Simulation summary

hybrid DFT (HSE06) predicts that BiMgO(BO₃) (Pnma, #62) has a calculated E_gap of 4.66 eV.
hybrid DFT (HSE06) gives Ca₆HfO₈ (Fm3̄m, #225) a calculated E_gap of 5.85 eV.
As measured, Ga (phase not stated) has a band gap of 0 eV (a metal, no gap). hybrid DFT (HSE06) predicts that Ga (R3̄m, #166) (without spin polarization) has a calculated E_gap of 0.00 eV.
hybrid DFT (HSE06) gives OsTe₂ (Pnnm, #58) a calculated E_gap of 1.12 eV.
When SnTe (NaCl type, Fm-3m) is measured, the band gap is 0.18 eV (300 K). hybrid DFT (HSE06) gives SnTe (P6₃mc, #186) (remark: without spin-orbit coupling) a calculated E_gap of 0.13 eV.
hybrid DFT (HSE06) gives ThIrSb (Pnma, #62) a calculated E_gap of 0.00 eV.
In the lab, Y2Ir3Ge5 (Ibam) shows a band gap of 0 eV (a metal, no gap). DFT (r2SCAN) predicts that Y₂Ir₃Ge₅ (Ibam, #72) has a calculated E_gap of 0.00 eV.
DFT (r2SCAN) predicts that Mg₃W₂Mo₃N₁₀ (P6₃/mmc, #194) has a calculated E_gap of 0.60 eV.